| crystal | space group | system | functional | remark | magnetic moment per atom [μ_B/atom] | experiment |
|---|---|---|---|---|---|---|
| Cr₂NiAu | P4/mmm, No. 123 | uniaxial strain ε = -1.2% along [110] | rev-vdW-DF2 | - | 0.00 | - |
| Sr₂NiO₂Br₂ | I4/mmm, No. 139 | AFM, alternating (110) planes | HSE06+D3(BJ) | doubtful: the run may have ended in a false, metastable or unconverged electronic or spin state | 0.00 | - |
| NdNi₄Cu | Cmmm, No. 65 | under biaxial strain of +1.5% in the (001) plane | vdW-DF2 | doubtful | 0.50 | - |
| K2NaFeBr6 | Fm-3m | - | PBEsol | not the ground state | 0.50 | - |
| Mg₂MoInO₆ | R3, No. 146 | biaxially strained by +2% in the (0001) plane, cell otherwise fixed | HSE06 | - | 0.10 | - |
| CoAu₂Al₂ | I4/mmm, No. 139 | - | AM05 | - | 0.33 | - |
| Rb₂MgMnF₆ | P4/mmm, No. 123 | under biaxial strain of +1% in the (001) plane | PBEsol | not the ground state | 0.50 | - |
| CoPd₄Zn | P4/mmm, No. 123 | - | HSE06 | - | 0.48 | - |
| MnGa2Se4 | I-4 | spins up-down-up-down | PBEsol | - | 0.00 | - |
| Ag₂CoSiTe₄ | I4̄2m, No. 121 | under biaxial strain of +0.8% in the (001) plane | vdW-DF-cx | - | 0.36 | - |
| C₄H₁₂Br₄FeAs | F4̄3m, No. 216 | 1 GPa | HSE06+D3 | - | 0.23 | - |
| BaRhSbO₆ | P3̄1c, No. 163 | lattice parameters set to BaRhBiO₆ values | PBEsol | - | 0.22 | - |
| Chevrel-phase NpMo₆Se₈ | R3̄, No. 148 | under biaxial strain of +1.5% in the (0001) plane | MGGAC | - | 0.20 | - |
| MnNi₆Al | P4/mmm, No. 123 | lattice parameters set to MnNi₆In values | MS1 | - | 0.86 | unstrained Mn0.5Al0.5Ni3 (alloy, Pm-3m): saturation moment per atom = 0.465 μB (Spontaneous magnetisation extrapolated to 0 K) |
| CoPt₃ | P4/mmm, No. 123 | - | rSCAN | - | 0.81 | Co0.25Pt0.75 (Pm-3m): saturation moment per atom = 0.61 μB |
| MnSO4 | Cmcm | +4.5% shear strain between [010] and [100] | HSE06 | - | 0.83 | - |